Computed values

ZrTiS6 (Pm); r2SCAN+D3(BJ) (remark: without LO-TO splitting); highest Γ-point phonon frequency 576 cm⁻¹
In4Sb3P (P-43m); HSE; theoretical bandgap energy 0.35 eV
TaCdI4 (C2/m); rVV10 (remark: doubtful: the cells may be in different spin or electronic states, so their differences needn't come from the stated change); minimum optical phonon frequency ω_min at the Γ point (imaginary modes negative) 38.40 cm⁻¹
KNa4CuO2Se (P4/mmm); RS-DDH; theoretical minimum vertical band gap 3.825 eV
SrSbH (R3m); GGA-PBEsol; heat of formation -0.57 eV per atom
MgY2Ag (Fm-3m); GGA-PBEsol; theoretical bandgap energy 0.00 eV
Ta2Rh (I4/mcm), lattice parameters set to Ta2Co values; MS-PBEl; theoretical bandgap energy 0.00 eV
Li2KInCl6 (R-3); r²SCAN; low-frequency dielectric constant 6.6
BaN2 (C2/c); r²SCAN; V/N 18.5 A^3/atom [expt.: volume 18.39 Å³/atom (295 K, diffraction)]
chalcopyrite AgAlS2; PET-OMAD-S (machine-learned potential); elastic constant C44 19.70 GPa; highest phonon frequency at q = 0 for the cell used in the calculation 432.3 cm⁻¹; Poisson's ratio from the Hill-averaged bulk and shear moduli 0.382; longitudinal sound speed in the polycrystalline material 4.897 km/s; polycrystalline shear wave velocity 2.142 km/s; Debye temperature Θ_D from the average sound velocity 262.2 K
Ca4Pd (Pm-3m); DFT-LDA; heat of formation -0.29 eV per atom
KSr2O6I (R-3), +1.5% (11-20) biaxial strain; r²SCAN (remark: doubtful: the cells may differ in a second way, such as a distortion that only some of them made, so their differences needn't come from the stated change; without LO-TO splitting); highest Γ-point phonon frequency 713 cm⁻¹